DFT results

Calculations on WRu (R-3m) with DFT-r2SCAN yield a cell volume per atom of 14.8 Å3/atom. Calculations on HfN₄Nb₂Zr (Pmmm) (biaxially strained by +2.25% in the (100) plane) with MACE-MPA-0 (machine-learned potential) yield a cell volume per atom of 11.8 Å3/atom. With DFT (LDA), we obtain for Se₆Sn₂Ti (R3̄) a cell volume per atom of 23.1 Å3/atom. Calculations on HgZn (R-3m) with DFT-PBE yield a cell volume per atom of 21.3 Å3/atom. Calculations on YSi2 (P6/mmm) with PET-OMAD-S (machine-learned potential) yield a cell volume per atom of 18.6 Å3/atom. In the lab, YSi2 (P6/mmm) shows a volume of 17.71 Å³/atom (diffraction). With DFT (LDA), we obtain for Bi₃GeSbTe₇ (P3m1) a cell volume per atom of 31.4 Å3/atom. With DFT (LDA), we obtain for hafnium silicate (F4̄3m) a cell volume per atom of 22.3 Å3/atom. When HfSiO4 (I41/amd) is measured, the volume is 10.73 Å³/atom (diffraction). With DFT-PBEsol, we obtain for Li2TaNbO6 (R-3) (-4.5% biaxial strain in the (0001) plane) a cell volume per atom of 10.0 Å3/atom. With DFT-PBEsol, we obtain for sodium lanthanum titanate (P4/mmm) a cell volume per atom of 11.6 Å3/atom. Calculations on C₃NbTaTi (P3̄m1) (ordered P3̄m1 structure with 0% unlike-atom pairs) with SevenNet-0 (machine-learned potential) yield a cell volume per atom of 11.0 Å3/atom. Calculations on N₅Nb₄V (R3̄m) with DFT-PBE yield a cell volume per atom of 10.4 Å3/atom. Calculations on luzonite-type Ga₃InN₄ with WC yield a cell volume per atom of 12.4 Å3/atom. Calculations on WMoO6 (Fm-3m) (+3% biaxial strain in the (001) plane) with PBEsol+U yield a cell volume per atom of 14.5 Å3/atom. With DFT-PBE, we obtain for CrO₂Pd (C2/m) (uniaxial [010] strain of -1.5%) a cell volume per atom of 11.3 Å3/atom. Calculations on Co₂Mo (Fd3̄m) (biaxially strained by +2.4% in the (001) plane) with PET-OMat-S (machine-learned potential) yield a cell volume per atom of 12.4 Å3/atom. Calculations on FeMo (P4/mmm) with MACE-MPA-0 (machine-learned potential) yield a cell volume per atom of 13.6 Å3/atom. Calculations on FeGePtSi (P2₁) with DFT-PBE (remark: doubtful) yield a cell volume per atom of 14.2 Å3/atom. Calculations on B₆Co₂₂In (Fm3̄m) with DFT-PBE yield a cell volume per atom of 10.0 Å3/atom. With MACE-MPA-0 (machine-learned potential), we obtain for hafnium titanate (I4̄m2) (biaxially strained by -0.8% in the (001) plane) a cell volume per atom of 12.9 Å3/atom. Calculations on cubic STO (Pm3̄m) with PBE+rVV10L yield a cell volume per atom of 12.1 Å3/atom. When SrTiO3 (Pm-3m) is measured, the volume is 11.85 Å³/atom (diffraction). Calculations on InCu3O2 (P2) (+1.2% biaxial strain in the (001) plane) with DFT-PBE yield a cell volume per atom of 16.2 Å3/atom. Calculations on 4H-germanium with SCAN yield a cell volume per atom of 22.9 Å3/atom. In the lab, Ge (Fd-3m) shows a volume of 22.64 Å³/atom (298 K, diffraction). Calculations on InFeO3 (R-3c) with SevenNet-0 (machine-learned potential) yield a cell volume per atom of 11.7 Å3/atom. As measured, InFeO3 (P63/mmc) has a volume of 11.67 Å³/atom (296 K, diffraction). Calculations on NiSiTi (F4̄3m) with PET-OMat-S (machine-learned potential) yield a cell volume per atom of 14.5 Å3/atom. Measurements on NiSiTi (Pnma) find a volume of 13.19 Å³/atom (diffraction). Calculations on B₃Ga₂N₆Sc (P3m1) with PET-OMAD-S (machine-learned potential) yield a cell volume per atom of 8.9 Å3/atom. With MACE-MPA-0 (machine-learned potential), we obtain for C₂InSc₆Sn (Fm3̄m) (uniaxial [110] strain of +1%) a cell volume per atom of 18.7 Å3/atom. Calculations on Ba3HfTi2O9 (P4/mmm) (+2% uniaxial strain along [001]) with MACE-MPA-0 (machine-learned potential) yield a cell volume per atom of 13.9 Å3/atom. Calculations on As₄GaIn₄P (I4mm) with DFT-PBE yield a cell volume per atom of 22.5 Å3/atom. Calculations on ReS₄Ti (P6̄m2) with DFT (LDA) yield a cell volume per atom of 16.9 Å3/atom. With DFT-r2SCAN, we obtain for InIr₃ (Pm3̄m) a cell volume per atom of 15.5 Å3/atom. With DFT-PBE, we obtain for Sc3InO6 (R3) (-2.4% uniaxial strain along [0001]) a cell volume per atom of 12.1 Å3/atom. Calculations on MnO₆PbTi₂ (R3) with PET-OMat-S (machine-learned potential) yield a cell volume per atom of 12.1 Å3/atom.